## alpha-titanium (P6₃/mmc, hexagonal), (101̄0) in-plane biaxial strain of -1.2%
hybrid DFT (HSE06) results
computed band gap: 0.00 eV
lab value: unstrained Ti (P63/mmc): band gap 0 eV (a metal, no gap)

## CdPbSn₂Te₄ (P2/m, monoclinic), in the MgPbSn₂Te₄ lattice
hybrid DFT (HSE06) results
computed band gap: 0.00 eV